Simulation summary

Within r2SCAN, Zr8AgAuIn2 (C2/m, monoclinic) is found to have an atomic volume of 21.7 A^3/atom. Within mBEEF, Mg3Zr4Al (P4/mmm, tetragonal) is found to have an atomic volume of 20.8 A^3/atom. Ba3SSe2 (P-3m1, trigonal) was studied in PBEsol, where its bulk modulus K equals 42 GPa. Re3N (P-6m2, hexagonal) was studied in HSE06 (remark: without LO-TO splitting), where its highest optical phonon frequency at Γ equals 557 cm-1. Hf2Sn (I4/mmm, tetragonal) was studied in HSE06, where its lowest ω_opt(Γ) (< 0 if imaginary) equals 144.1 cm-1. CuMg2GaS4 (I-4, tetragonal) was studied in PET-OMAD-S (machine-learned potential), where its atomic volume equals 20.3 A^3/atom. ordered Hf0.5Zr0.5Al (Amm2, orthorhombic) was studied in LDA, where its atomic volume equals 18.4 A^3/atom. Experiment gives Mg2TiO4 (cubic, Fd-3m) a refractive index of 1.959 (at 589 nm). Within HSE06+BSE, Mg2TiO4 (dimagnesium titanate) (P-3m1, trigonal) is found to have a lowest direct exciton binding energy of 1.917 eV, a first bright exciton energy EX of 4.131 eV and a refractive index at 589 nm including excitonic effects of 1.919. Within HSE06, Cr3FeAl4 (P4/mmm, tetragonal) (remark: not the ground state; doubtful) is found to have a lowest ω_opt(Γ) (< 0 if imaginary) of 119.3 cm-1. Within r2SCAN, CuHg2InSe4 (I-42m, tetragonal) is found to have a density of 6.894 g cm⁻³, an average distance from each atom to its closest neighbor of 2.510 angstrom, a cell parameter a of 5.957 angstrom, a unit-cell parameter c of 12.16 angstrom and a mean distance d_avg of the 4 nearest atoms from the In site of 2.627 angstrom. Nb4GePN2 (P-6m2, hexagonal) was studied in PBEsol, where its lowest ω_opt(Γ) (< 0 if imaginary) equals 106.6 cm-1, its basal-plane resistivity due to electron-phonon scattering at 300 K equals 32.92 μΩ-cm, its c-axis electron-phonon resistivity at 300 K equals 35.34 μΩ-cm, its EPC constant λ equals 0.807 and its mean free path of electrons at 300 K equals 3.637 nm. In2Si2O7 (C2/m) (-2.4% uniaxial strain along [010], other dimensions held) was studied in HSE06, where its theoretical VBM–CBM gap equals 4.87 eV. In experiments on unstrained HgS (F-43m), the volume is 25.05 Å³/atom (diffraction). β-HgS (F-43m) (-1% uniaxial strain along [001]) was studied in r2SCAN, where its atomic volume equals 26.0 A^3/atom. Within M06, K2PtS2 (Immm, orthorhombic) ((010) biaxial strain, ε = +3%) is found to have a theoretical VBM–CBM gap of 3.39 eV. Mg3Au2Cu (Cmmm, orthorhombic) was studied in PET-OMat-S (machine-learned potential), where its arithmetic mean of the Voigt and Reuss shear moduli equals 31.24 GPa, its Young's modulus (Voigt–Reuss–Hill average) equals 82.19 GPa, its Poisson's ratio (Voigt–Reuss–Hill average) equals 0.315, its longitudinal sound velocity vl (polycrystalline) equals 3.691 km s⁻¹, its transverse wave speed cT in a polycrystalline solid equals 1.916 km s⁻¹ and its Debye temperature ΘD from the average sound velocity equals 247.1 K. Si5C (I-4m2, tetragonal) ((001) biaxial strain, ε = +1.5%) was studied in PET-OMAD-S (machine-learned potential), where its atomic volume equals 16.6 A^3/atom. Within MACE-MPA-0 (machine-learned potential), Mn6SSe2Te3 (Pm, monoclinic) (using the Mg6SSe2Te3 cell parameters) (remark: without LO-TO splitting) is found to have a highest optical phonon frequency at Γ of 234 cm-1. Within MACE-MPA-0 (machine-learned potential), TaRuAgCu (Pmmm) is found to have a bulk modulus K of 174 GPa. Within PBEsol, CdIn4Sb4S (R3m) (remark: without LO-TO splitting) is found to have a highest optical phonon frequency at Γ of 287 cm-1. LaYSbBi (Cm, monoclinic) was studied in HSE06, where its density of states N(E) averaged over approximately EF ± 0.4 eV equals 0.105 states/eV per atom. Experiment gives CuAgZnSnS4 (I-4) a band gap of 1.57 eV (film, reflectance). CuAgZnSnS4 (I-4) was studied in BEEF-vdW (remark: doubtful: the gap is so narrow that the bands may be crossed or inverted), where its theoretical VBM–CBM gap equals 0.04 eV. Within r2SCAN, VB3 (C2/m, monoclinic) is found to have a formation enthalpy of -0.55 eV atom⁻¹. CsScSe2 (R3m) was studied in HSE06, where its atomic volume equals 29.3 A^3/atom. InGaAlAs3 (P3m1) (-1.5% uniaxial strain along [0001]) was studied in r2SCAN, where its strain energy equals 2.212 meV per atom and its uniaxial stress (tension positive) equals -1.878 GPa.